Simulation summary

Crystal	Symmetry	Case	experiment	Theory	Remark	Result
NiCoFe$_2$	P4/mmm	biaxially strained by +1% in the (001) plane	-	PW91	doubtful	volume 11.4 Å^3/atom
FeSi-type RuSi	P2$_1$3	-	density 8.25 g/cm³ (FeSi type), a = 4.701 Å (powder)	PBEsol	-	density 8.325 g/cc; mean nearest-neighbor separation 2.378 Å; cell length a 4.688 Å; avg. NN distance at the Ru site (13 neighbors) 2.682 Å
TiPbO$_3$	P4mm	-	-	PBEsol	-	calculated minimum direct band gap 2.217 eV
rock-salt YP	Fm$\bar{3}$m	-	density 4.32 g/cm³ (X-ray), a = 5.652 Å (diffraction)	PBE	-	density 4.372 g/cc; mean nearest-neighbor separation 2.834 Å; cell length a 5.669 Å; avg. NN distance at the P site (6 neighbors) 2.834 Å
ordered MoSe$_{0.5}$S$_{1.5}$	-	free-standing 2D crystal, +1.6% in-plane biaxial strain	-	HSE06@PBE	-	ionization energy 5.86 eV
wurtzite InP	P63mc	-	InP (F-43m): formation enthalpy -75 kJ/mol (298 K, thermochemical tables)	revTPSS	doubtful: it includes the strain energy of another functional's geometry	heat of formation -0.15 eV/atom
In$_5$AlNAs$_5$	Pm	-	-	PBEsol	-	heat of formation -0.10 eV/atom
TaGaO$_4$	I4$_1$/amd	in the AlTaO$_4$ lattice	unstrained TaGaO4 (P2/c): band gap 4.61 eV (powder, diffuse reflectance)	GLLB-SC	-	calculated bandgap energy 6.30 eV
ZrTaNb2N4	P3m1	-	-	r²SCAN	-	density 9.555 g/cc; mean nearest-neighbor separation 2.230 Å; cell length a 2.985 Å; unit-cell edge length c 11.57 Å; avg. NN distance at the Zr site (6 neighbors) 2.313 Å
WSSe	P$\bar{6}$m2	-	-	PBE	-	orientationally averaged effective hole mass (harmonic average) 0.696 m_0
cubic Laves phase Al$_2$La	Fd$\bar{3}$m	at a pressure of 3 GPa	-	r²SCAN	without LO-TO splitting	ω$_{max}$(Γ) 338 cm^-1
antifluorite K$_2$S	-	-	volume 33.65 Å³/atom (diffraction)	PET-OMAD-S+D3(BJ) (machine-learned potential)	-	volume 31.0 Å^3/atom
Al$_3$TaHfC$_4$	P$\bar{6}$m2	ε_[1$\bar{1}$00] = -0.8%, uniaxial	-	SevenNet-l3i5 (machine-learned potential)	-	E$_{strain}$ 0.609 meV per atom; tension-positive uniaxial stress -2.116 GPa
Sn$_3$Pt$_2$Eu	Cmcm	-	-	PBE+U	-	net magnetization 1.18 μB per atom
NaCl	Fm$\bar{3}$m	in the NaBr lattice	unstrained NaCl (rock-salt, Fm-3m): band gap 8.5 eV (approximate)	RPBE	-	calculated bandgap energy 4.54 eV
RuPbO$_3$	Pm$\bar{3}$m	-	-	MACE-MPA-0 (machine-learned potential)	without LO-TO splitting	ω$_{max}$(Γ) 494 cm^-1